Compound	Symmetry	Method	Remark	Result	measured
MnP-type iridium monosilicide	Pnma	vdW-DF-cx	-	ΔH<sub>f</sub> -0.7 eV/atom	formation enthalpy = -134 kJ/mol (298 K)
Cu2ZnSnS4	I-4	LAK	-	unit cell dimension a 5.510 Å; c 10.991 Å	a = 5.455, c = 10.88 Å
KBH<sub>4</sub> (potassium tetrahydridoborate)	P4<sub>2</sub>/nmc	RPBE	-	calculated smallest valence-to-conduction band separation at the same k-point 6.31 eV	-
Pb<sub>2</sub>Nb<sub>2</sub>O<sub>3</sub>(SeO<sub>3</sub>)<sub>4</sub>	C2/c	r2SCANh	-	cell volume per atom 16 Å³/atom	volume = 15.45 Å³/atom (293 K, diffraction)
D022 vanadium trialuminide	-	optB88-vdW	-	unit cell dimension a 3.762 Å; c 8.311 Å	a = 3.777, c = 8.324 Å (powder X-ray diffraction)
Zn<sub>2</sub>Mo<sub>3</sub>O<sub>8</sub>	P6<sub>3</sub>mc	r2SCAN	-	cell volume per atom 11 Å³/atom	volume = 11.03 Å³/atom (293 K, diffraction)
CdCl2-type cobaltous chloride	-	revPBE+D3	D3 may have made this false	calculated smallest valence-to-conduction band separation at the same k-point 0.48 eV	optical gap = 3.35 eV (single crystal, charge-transfer absorption edge)
cubic perovskite barium zirconium oxide	-	r2SCANh	-	calculated smallest valence-to-conduction band separation at the same k-point 4.82 eV	smallest direct gap = 5.3 eV (cubic perovskite, Gamma-Gamma)
Li4GeS4	Pnma	HSE06	-	ΔH<sub>f</sub> -1.2 eV/atom	-
2H-molybdenum(IV) selenide	-	revPBE+D3, Reuss's bound, as under hydrostatic pressure	-	bulk modulus 63 GPa	bulk modulus = 45.7 GPa
rock salt silver monobromide	Fm-3m	RPBE	of the electrons alone, at long wavelengths	refractive index n 2.32; n<sub>max</sub> − n<sub>min</sub> 0.000	refractive index = 2.2336 (at 656 nm, prism)
cubic calcium zirconium trioxide	-	PBE	-	cell volume per atom 14 Å³/atom	volume = 12.99 Å³/atom (diffraction)